DFT results

Task: estimate the MACE-MPA-0 (machine-learned potential) result for ordered Zr0.25Ti0.75Si [Cmc2_1, No. 36].
Answer: mean atomic volume 15.6 Å³/atom

Q: What does PET-MAD-S 1.6 (machine-learned potential) give for LuAgZnP2 [P3m1, No. 156]?
A: The lowest zone-center optical phonon frequency (negative if imaginary) is 74.44 1/cm.

Task: estimate the DFT (LDA) result for MgZn3SSe3 [Pm] (+2% biaxial strain in the (001) plane).
Answer: CBM effective mass 0.12 m_e

Task: estimate the DFT-PBE result for V3Cr2Ga6 [Pmmn].
Answer: mean atomic volume 14.4 Å³/atom

Q: What does PBE+D3(BJ) give for ordered W0.5Mo0.5Se2 [Pmma, No. 51] (+1% biaxial strain in the (001) plane) (remark: doubtful)?
A: The static dielectric constant κ is 13.7.

Task: estimate the MACE-MPA-0 (machine-learned potential) result for Li2TaNbO6 [R-3] (+1% biaxial strain in the (10-10) plane).
Answer: mean atomic volume 11.2 Å³/atom

Task: estimate the DFT-PBEsol result for Sc6NiTe2 [P-62m, No. 189].
Answer: calculated density 5.143 g cm⁻³, average nearest-neighbor distance 2.819 angstrom, unit cell dimension a 7.685 angstrom, unit-cell parameter c 3.684 angstrom and mean distance d_avg of the 6 nearest atoms from the Ni site 2.599 angstrom
Experiment gives it a = 7.741 Å (polycrystal, 295 K, powder X-ray diffraction).

Task: estimate the PET-OMAD-S (machine-learned potential) result for CdHgZnTe3 [P3m1].
Answer: bulk modulus B 43 GPa